Calculated properties

PtAu<sub>5</sub> in Cmmm
functional: EAM (force field)
remark: without LO-TO splitting
ω<sub>max</sub>(Γ): 276 cm^-1

TiSi<sub>4</sub>C<sub>5</sub> in I-4
functional: PBEsol
remark: without LO-TO splitting
ω<sub>max</sub>(Γ): 808 cm^-1

CH<sub>5</sub>NO<sub>2</sub> in Pc
functional: PET-MAD-S 1.6+D3(BJ) (machine-learned potential)
remark: without LO-TO splitting
ω<sub>max</sub>(Γ): 3243 cm^-1

Ca<sub>3</sub>Cd<sub>2</sub>P<sub>4</sub> in C2/m
functional: HSE06
remark: without LO-TO splitting
ω<sub>max</sub>(Γ): 413 cm^-1

TaNi2Ag in P4/mmm
functional: r²SCAN
remark: without LO-TO splitting
ω<sub>max</sub>(Γ): 210 cm^-1

LiFeI<sub>4</sub> in I-4
functional: PBEsol
remark: not the ground state; without LO-TO splitting
ω<sub>max</sub>(Γ): 281 cm^-1

zinc-blende MgSe in F-43m, -1.2% biaxial strain in the (111) plane
functional: PBEsol
remark: without LO-TO splitting
ω<sub>max</sub>(Γ): 277 cm^-1

Pd<sub>4</sub>Au in Immm, biaxial ε<sub>∥</sub> = +0.5%, (010) plane
functional: EAM (force field)
remark: without LO-TO splitting
ω<sub>max</sub>(Γ): 193 cm^-1

ScAgCuSn in F-43m
functional: SevenNet-l3i5 (machine-learned potential)
remark: without LO-TO splitting
ω<sub>max</sub>(Γ): 182 cm^-1

chalcopyrite copper gallium telluride, +2% uniaxial deformation along [100]
functional: PET-OMat-S (machine-learned potential)
remark: without LO-TO splitting
ω<sub>max</sub>(Γ): 194 cm^-1

Hf2CrN3 in Immm, -1.5% biaxial strain in the (001) plane
functional: MACE-MPA-0 (machine-learned potential)
remark: without LO-TO splitting
ω<sub>max</sub>(Γ): 525 cm^-1

chalcopyrite CuBSe<sub>2</sub>, biaxial ε<sub>∥</sub> = -3%, (100) plane
functional: HISS+SOC
remark: without LO-TO splitting
ω<sub>max</sub>(Γ): 661 cm^-1

alpha-Zn2V2O7 in C2/c, +2% biaxial strain in the (001) plane
functional: PBEsol
remark: without LO-TO splitting
ω<sub>max</sub>(Γ): 955 cm^-1

Ba2ScNbO6 in C2/m, on the lattice of Sr2ScNbO6
functional: PBEsol
remark: without LO-TO splitting
ω<sub>max</sub>(Γ): 862 cm^-1

Sc<sub>2</sub>B in P-3m1
functional: LDA
remark: without LO-TO splitting
ω<sub>max</sub>(Γ): 506 cm^-1

SbTe5 in P2/m
functional: PBEsol
remark: without LO-TO splitting
ω<sub>max</sub>(Γ): 143 cm^-1

cyclohexaselenium (selenium)
functional: vdW-DF3-opt2
remark: without LO-TO splitting
ω<sub>max</sub>(Γ): 207 cm^-1
experiment: Se (trigonal, P3121): highest zone-centre phonon 233 cm⁻¹ (vibrational spectroscopy)

AgCu2GaO4 in I-42m
functional: r²SCAN
remark: without LO-TO splitting
ω<sub>max</sub>(Γ): 612 cm^-1

Sc<sub>3</sub>MgAg<sub>2</sub> in P4/mmm
functional: PBEsol
remark: without LO-TO splitting
ω<sub>max</sub>(Γ): 261 cm^-1

HfPtPdAg in I-4m2
functional: PBEsol
remark: without LO-TO splitting
ω<sub>max</sub>(Γ): 181 cm^-1

CaSeO4 in Pmn21
functional: PBEsol
remark: without LO-TO splitting
ω<sub>max</sub>(Γ): 887 cm^-1

Rb<sub>2</sub>SnZn<sub>2</sub>Te<sub>4</sub> in C2/m
functional: PBEsol
remark: without LO-TO splitting
ω<sub>max</sub>(Γ): 193 cm^-1

indium gallium aluminum phosphide InGaAl4P6 in P3m1
functional: PBEsol
remark: without LO-TO splitting
ω<sub>max</sub>(Γ): 460 cm^-1

RuAsTe in P2<sub>1</sub>/c, strained +1.8% in shear between [100] and [010]
functional: HSE06
remark: without LO-TO splitting
ω<sub>max</sub>(Γ): 314 cm^-1